Calculated properties

With r2SCAN+D3(BJ), we obtain for WS2 (space group P63/mmc) (+2% uniaxial strain along [11-20]) a lowest optical phonon at the zone centre (negative if imaginary) of 24.88 cm⁻¹.
Calculations on Sn4GeSi7 (space group Cm) (-1% uniaxial strain along [010]) with DFT-r2SCAN yield a volume of 24.7 Å³ per atom.
With DFT-r2SCAN, we obtain for NaLaGe2O6 (space group I-42m) a formation energy of -2.37 eV per atom.
With DFT-PBEsol, we obtain for orthorhombic NiFeB2 (space group Amm2, no. 38) (-1% uniaxial strain along [010]) a volume of 7.7 Å³ per atom.
Calculations on tetragonal Zn2CaSi2 (space group P4/nmm, no. 129) with PET-OMAD-S (machine-learned potential) (remark: without LO-TO splitting) yield a highest zone-center phonon frequency of 391 cm⁻¹.
Calculations on FeNiGe2 (space group Pmc21) (-2.25% biaxial strain in the (001) plane) with PET-OMat-S (machine-learned potential) yield a volume of 13.1 Å³ per atom.
Calculations on orthorhombic ZrCuLiS3 (space group Cmcm, no. 63) (+2.25% biaxial strain in the (001) plane, other dimensions held) with DFT-PBE yield a calculated band gap of 0.64 eV.
Calculations on orthorhombic Ca3SrSi8 (space group C222, no. 21) (-3.6% uniaxial strain along [010]) with PBE+D3(BJ) yield a density of states within about 0.4 eV of the Fermi level of 0.302 states/eV per atom.
Calculations on rhombohedral Zr3HfSe8 (space group R-3m, no. 166) (+1.8% shear strain between [0001] and [1-100]) with DFT-r2SCAN yield a mean distance to the nearest neighbour of 2.676 Å, a shortest distance from Hf to its first shell of neighbours of 2.644 Å and a longest distance from Hf to its first shell of neighbours of 2.914 Å.
With PBE+U, we obtain for monoclinic Mn2Co2BaO8 (space group C2/m, no. 12) a formation energy of -1.84 eV per atom.
With DFT-HSE06, we obtain for an isolated sheet of Sn2S3Te (remark: doubtful: the cells may differ in a second way, such as a distortion that only some of them made, so their differences needn't come from the stated change) a calculated smallest direct gap of 0.501 eV.
With CHGNet 0.3.0 (machine-learned potential), we obtain for an isolated sheet of SnVS4 a lowest optical phonon at the zone centre (negative if imaginary) of -114.1 cm⁻¹.
Calculations on rhombohedral HfLi8O6 (space group R-3, no. 148) with DFT-PBEsol yield a volume of 8.8 Å³ per atom.
With SevenNet-l3i5 (machine-learned potential), we obtain for cubic ZrSrO3 a volume of 14.8 Å³ per atom. In experiments on ZrSrO3 (Pnma), the volume is 13.79 Å³/atom (diffraction).
Calculations on trigonal GaInN2 (space group P3m1, no. 156) with PW91 yield a formation energy of -0.14 eV per atom.
With DFT-r2SCAN, we obtain for monoclinic B6P5N (space group Cm, no. 8) (+3% shear strain between [100] and [010]) a mean distance to the nearest neighbour of 1.798 Å, a shortest distance from B to its first shell of neighbours of 1.629 Å and a longest distance from B to its first shell of neighbours of 1.933 Å.
With DFT (LDA), we obtain for cubic HgNa3 (space group Fm-3m, no. 225) a density of states within about 0.2 eV of the Fermi level of 0.403 states/eV per atom and a mean Fermi velocity of 8.263 10⁵ m/s.
Calculations on orthorhombic V2Hf3N5 (space group Immm, no. 71) with DFT-r2SCAN yield a calculated band gap of 0.00 eV.
Calculations on rhombohedral KNaClI (space group R3m, no. 160) (at 2 GPa) with DFT-PBE (remark: without LO-TO splitting) yield a highest zone-center phonon frequency of 179 cm⁻¹.
Calculations on Ir with CHGNet 0.3.0 (machine-learned potential) yield a shear modulus (Hill average) of 76.30 GPa, a Young's modulus (Hill average) of 213.4 GPa, an elastic constant C11 of 432.1 GPa, an elastic constant C12 of 309.5 GPa, an elastic constant C44 of 88.31 GPa and a Poisson's ratio (Hill average) of 0.399. Experiment gives it a shear modulus of 210 GPa (fcc, 293 K), a Young's modulus of 524 GPa (annealed), a C11 of 580 GPa (fcc, 298 K), a C12 of 242 GPa (single crystal, 300 K), a C44 of 270 GPa (0 K) and a Poisson's ratio of 0.26 (fcc, 293 K).
Calculations on tetragonal GaScN2 (space group P4/mmm, no. 123) (+4.5% biaxial strain in the (001) plane, other dimensions held) with DFT-PBE yield a calculated band gap of 0.00 eV.
With DFT (LDA), we obtain for Sn3GeSi3 (space group Cm) a volume of 25.0 Å³ per atom.
With DFT-PBE, we obtain for orthorhombic W2NbZrN4 (space group Pmm2, no. 25) (-1.5% biaxial strain in the (001) plane, other dimensions held) a density of states within about 0.2 eV of the Fermi level of 0.256 states/eV per atom.
With vdW-DF-cx, we obtain for 2H-SnS2 (+0.5% biaxial strain in the (0001) plane) a lowest optical phonon at the zone centre (negative if imaginary) of 197.9 cm⁻¹.